According to PBEsol, a neutral Mg vacancy in MgZnSi2N4 [Pc] (32-atom cell) has a net spin magnetisation per cell of 2 μ_B and a max. atomic spin moment ms of 0.258 μ_B.

At the PBE0@PBE level, the (11-20) surface of NaBiF4 [R-3m] (4.1 Å film) shows a computed bandgap energy of 6.7 eV.

At the r2SCAN level, a (0001) slab of icosahedral boron arsenide (B6As) (7.9 Å thick layer) (remark: doubtful: it includes the strain energy of another functional's geometry) shows a surface energy σ of 2.7 J/m^2.

According to r2SCAN, Cr3Si-type triniobium aluminide has a mean density of states in a window of roughly ±0.4 eV centred on EF of 1.221 states/eV per atom.

According to r2SCAN, Hf2MoWFe8 [P3m1] (remark: doubtful: it includes the strain energy of another functional's geometry) has an E_f of 0.1 eV per atom.

At the PBE level, MgZnSn2O6 [R3] (remark: doubtful: it includes the strain energy of another functional's geometry) shows an E_f of -1.8 eV per atom.

At the r2SCAN level, SrAlGe [P-6m2] shows a mean density of states in a window of roughly ±0.4 eV centred on EF of 0.366 states/eV per atom.

According to PET-OMat-S (machine-learned potential), Y substituting for Sc in ScHf3 [P63/mmc] (1 in 6) has an energy of substitution of 0.5 eV.

According to revPBE, IrCo2Ni [P3m1] has a mean density of states in a window of roughly ±0.4 eV centred on EF of 1.189 states/eV per atom, a spin polarisation near the Fermi level of -28.36 % and a max. atomic spin moment ms of 1.799 μ_B.

According to PBE, zinc-blende silicon carbide (remark: doubtful: it includes the strain energy of another functional's geometry) has a mixing enthalpy (reference states: Si and C, both in space group Fd-3m) of -269.1 meV/atom.

According to RPBE, an antimony-on-silicon substitution (Sb(Si)) (site 3 of 4) in GeSi4 [R-3m] (1 of 32 replaced) (remark: doubtful: it includes the strain energy of another functional's geometry) has an energy of substitution of 1.0 eV.

According to PBE, chalcopyrite AgInSe2 [I-42d] has a cell volume per atom of 29 Å^3/atom. When AgInSe2 (I-42d) is measured, the volume is 27.27 Å³/atom (diffraction).

According to PBE, the neutral aluminum vacancy (V(Al)) (site 1 of 2) in BaSrAl2As2 [Pm] (24-atom cell, chemical potentials of the pure elements) (remark: doubtful: it includes the strain energy of another functional's geometry) has a defect formation enthalpy ΔHf of -0.4 eV.

According to PBE+D3, zinc-blende cadmium selenide [F-43m] has a polycrystalline P-wave velocity of 3.535 km s⁻¹, a vt (polycrystal) of 1.588 km s⁻¹ and a Debye temperature derived from elastic moduli of 173.9 K. In the lab, CdSe (P63mc) shows a longitudinal speed of sound of 3.86 km/s (300 K), a transverse speed of sound of 1.54 km/s (300 K) and a Debye temperature of 180 K.

According to GLLB-SC, W2S3Se [Pm] has a computed bandgap energy of 1.3 eV.

According to LDA, TaMo2SnSe3S5 [P3m1] has an E_f of -0.7 eV per atom.

At the PW91 level, a C49-titanium disilicide(110) slab (10.3 Å thick layer) shows a computed bandgap energy of 0.0 eV. Experiment gives bulk TiSi2 (C49, Cmcm) a band gap of 0 eV (metallic, no gap).

According to WC, the neutral oxygen vacancy (Vac(O)) (site 5 of 6) in Ta3VO10 [Amm2] (28-atom cell, chemical potentials of the pure elements) (remark: doubtful: it includes the strain energy of another functional's geometry) has a defect formation enthalpy ΔHf of 4.6 eV.

According to PBE+D3(BJ), an arsenic-on-sulfur substitution (As(S)) (next to 3 Ti) in TiSnS4 [P-3m1] (25% As doping) has a cell parameter a of 3.546 Å, a unit-cell edge length c of 11.03 Å, an average nearest-neighbor distance at the 3-coordinate dopant site of 2.642 Å and a volume change per atom of -1.793 %.

At the LDA level, I substituting for Se (next to 3 Bi) in a sheet of Bi3SbSe3Te3 (1 in 6) (remark: doubtful: it includes the strain energy of another functional's geometry) shows an energy of substitution of -0.1 eV.

At the PBE level, the (100) surface of Sc4AlN5 [C2/m] (18.2 Å film) shows an average nearest-neighbor distance of 2.117 Å, a film thickness measured between the outermost atomic centers of 16.82 Å and a minimum interatomic distance of 1.885 Å.

At the PBE level, an antimony-on-magnesium substitution (Sb(Mg)) in MgPb2S2Se [C2/m] (1 of 5 replaced) shows a cell parameter a of 7.152 Å, a unit-cell parameter b of 12.75 Å, a unit-cell edge length c of 4.038 Å, an average nearest-neighbor distance at the 6-coordinate dopant site of 2.836 Å and a volume change per atom of 1.450 %.

At the LDA level, the neutral oxygen vacancy (V(O)) (next to 2 Ge and 1 Si) in SnGe2SiO8 [C2/m] (supercell size: 36 atoms) shows an average outward displacement of the defect's nearest neighbors of 0.037 Å and a largest displacement magnitude among host-lattice atoms of 0.441 Å.

According to r²SCAN+D3(BJ), Sb2SSeTe [R3m] has an E_f of -0.2 eV per atom.

At the LDA level, neutral interstitial silicon (Si(i)) in zinc silicon nitride [P3m1] (supercell size: 36 atoms) shows a largest displacement magnitude among host-lattice atoms of 1.735 Å.

At the PBEsol level, a selenium-on-chlorine substitution (Se(Cl)) in thallium chloride [Cmcm] (1 of 12 replaced) shows a net spin magnetisation per cell of 0.946 μ_B and a max. atomic spin moment ms of 0.317 μ_B.

At the PBEsol level, Al3GaAs3Sb [Pm] (remark: doubtful) shows a directionally averaged hole effective mass (harmonic mean) of 0.337 mₑ.

According to PBEsol, the neutral oxygen vacancy (V(O)) (site 2 of 4) in WGe2SiO8 [Cmm2] (supercell size: 24 atoms) has an average outward displacement of the defect's nearest neighbors of -0.113 Å and a largest displacement magnitude among host-lattice atoms of 0.261 Å.

At the BLYP level, Au3CuSn4 [P2/m] (remark: doubtful: it includes the strain energy of another functional's geometry) shows an E_f of 0.0 eV per atom.

At the SevenNet-l3i5 (machine-learned potential) level, an iron palladium(10-10) slab [R-3m] (4.7 Å thick layer) shows a surface energy σ of 1.3 J/m^2.

According to MACE-MPA-0+D3(BJ) (machine-learned potential), Hf2SnSiO8 [Pm] has an E_f of -3.0 eV per atom.

At the PBE level, the (110) surface of rock-salt TiN [Fm-3m] (7.4 Å film) shows a mean density of states in a window of roughly ±0.2 eV centred on EF of 0.509 states/eV per atom.